Computed values

crystal  symmetry  case  method  result  expt.
orthorhombic MgV₂S₄  Pnnm  -  HSE06 hybrid DFT  calculated VBM–CBM gap 1.40 eV  -
hexagonal Rb₂W₃Mo₃Te₃Se₃  P6̄  -  r2SCAN meta-GGA  heat of formation -0.62 eV/atom  -
CsLiGaF5  C2/c  -  the Bethe-Salpeter equation for an X-ray absorption spectrum (on r2SCAN's bands)  Bethe–Salpeter Li 1s photoabsorption cross section at the lowest-energy peak 8.20 Mb  -
orthorhombic HgZnTe₂  Pna2₁  -  Boltzmann equation in r2SCAN+rVV10  off-diagonal fraction κ_OD/κ_L at 300 K (BTE, r2SCAN) 10.00 %; anisotropy factor κ_lat(max)/κ_lat(min) at T = 300 K from the BTE with the r2SCAN meta-GGA 1.20; lattice thermal conductivity along the least conductive direction at 300 K (BTE, r2SCAN) 0.82 W m⁻¹ K⁻¹; average relative linewidth ⟨Γ/ω⟩ at 300 K from the r2SCAN phonon Boltzmann equation 4.20 %; r²SCAN+rVV10 κ_l,avg at T = 300 K 0.89 W m⁻¹ K⁻¹  -
ilmenite-type ZnTiO3  R-3  -  r2SCANh  static dielectric constant κ 23.5  static permittivity 19 (ceramic, at 10 GHz)
tetragonal ThMgAsN  P4/nmm  -  HSEsol  calculated min. direct gap 1.66 eV; crystal density 7.34 g/cm^3; energy relative to the most stable decomposition products -58 meV atom⁻¹  -
orthorhombic K₅InSe₄  Pbca  (100) face  r2SCAN+rVV10  surface formation energy 0.32 J m⁻²  -
hexagonal Ca₃CoN₃  P6₃/m  -  r2SCAN meta-GGA  V/N 15.7 Å³ per atom  -
monoclinic Sb₂Te₃ (diantimony tritelluride)  C2/m  temperature: 600, carriers: electrons, doping: 19  r2SCAN meta-GGA  POP share of the total electron scattering rate at 600 K (pure crystal) 90 %; 1/τ_POP (electrons, pure crystal, 600 K) 64.1 per ps; σ (AMSET, n_e = 10¹⁹ cm⁻³, T = 600 K) 179 S/cm; electron deformation potential 1.3 eV; ε_∞ used in AMSET 27.8  -
orthorhombic Cs₂AgTaTe₄  Fddd  -  r2SCAN meta-GGA  compression modulus 13 GPa  -
rhombohedral ScInS₂  R3̄m  -  HSE06 hybrid DFT  heat of formation -1.45 eV/atom  -
orthorhombic AgScV₂Te₄  Pmna  -  r2SCAN meta-GGA  net magnetization 0.00 μB per atom  -
CaHgSi  F-43m  temperature: 300  Boltzmann equation in r2SCAN+rVV10  mean relative phonon linewidth at 300 K (dispersion-corrected r2SCAN) 2.8 %; off-diagonal fraction κ_OD/κ_L at 300 K (BTE, r2SCAN) 2.84 %  -
tetragonal CaSnTe₂  P4/mmm  -  r2SCAN+rVV10  crystal density 5.36 g/cm^3; energy relative to the most stable decomposition products 11 meV atom⁻¹; cohesion energy 3.77 eV/atom  -
HgI2-type zinc(II) chloride  -  -  HSE06+D3  V/N 23.7 Å³ per atom  ZnCl2 (P21/c): volume 25.33 Å³/atom (diffraction)
orthorhombic LiPo₄Te₃  Pbam  -  r2SCAN+rVV10  crystal density 7.62 g/cm^3; energy relative to the most stable decomposition products 27 meV atom⁻¹; cohesion energy 2.55 eV/atom; density of states at the Fermi level 0.31 per eV per atom  -
trigonal Fe₇GaAl₄  P3̄m1  -  r2SCAN meta-GGA  calculated VBM–CBM gap 0.00 eV  -
trigonal BeGaAsTe  P3m1  -  HSE06 with spin-orbit coupling where it matters, over all directions  electron band mass 0.17 mₑ  -
orthorhombic GaAlSe₃  Pnma  -  r2SCAN+rVV10  compression modulus 40 GPa  -
Cd4Sb3As  P21  (010) surface  r2SCAN+rVV10  surface formation energy 0.54 J m⁻²  -
triclinic Ca₂Hf₅O₁₂  P1̄  -  HSE06 hybrid DFT  calculated min. direct gap 6.17 eV; calculated fundamental gap including spin–orbit effects 5.98 eV; crystal density 8.14 g/cm^3; energy relative to the most stable decomposition products 31 meV atom⁻¹  -
trigonal Sc₄Hf₂Tc₃Al₃  P3̄m1  -  r2SCAN meta-GGA  V/N 18.1 Å³ per atom  -
Y3Cu2O6  I4/mmm  -  r2SCAN, from the optical spectrum  Drude plasma frequency 3.01 eV  -
LuZrCo4  F-43m  (311) surface, no spin  DFT (PBEsol)  surface formation energy 2.43 J m⁻²  -
hexagonal MgMnMo₃O₈  P6₃mc  -  HSE06 hybrid DFT  calculated VBM–CBM gap 2.60 eV  -
monoclinic Ca₂Si₅N₈  Cc  -  r2SCAN meta-GGA  crystal density 3.07 g/cm^3; energy relative to the most stable decomposition products -38 meV atom⁻¹; cohesion energy 5.80 eV/atom  -
orthorhombic Ba₂AgInP₂H₂  Pmna  -  HSE06 hybrid DFT  ν (strongest IR line, HSE06) 833 cm⁻¹; IR intensity of the strongest mode (HSE06) 5236 km/mol per formula unit; summed intensity of all IR-active modes per unit volume with the HSE06 hybrid functional 71.90 km/mol per Å³; fraction of the total IR intensity in the strongest line (HSE06) 41 %; frequency of the highest optical mode at Γ calculated with the HSE06 hybrid functional, neglecting LO–TO splitting 877 cm⁻¹  -
monoclinic ScZr₄AlSi₂N  C2/m  -  DFT (PBEsol)  crystal density 5.51 g/cm^3; energy relative to the most stable decomposition products 87 meV atom⁻¹; density of states at the Fermi level 0.59 per eV per atom  -
LaAlN2  Pna21  -  r2SCAN meta-GGA  V/N 15.0 Å³ per atom  -
rhombohedral Mg₃Cd₃In  R3  -  r2SCAN meta-GGA  V/N 21.9 Å³ per atom  -
tetragonal SrPd₂Al₂  I4/mmm  (105) face  r2SCAN meta-GGA  surface formation energy 0.94 J m⁻²  -
rhombohedral Hf₂Zr₂CN₃  R3̄m  (011̄8) face  r2SCAN meta-GGA  surface formation energy 1.66 J m⁻²  -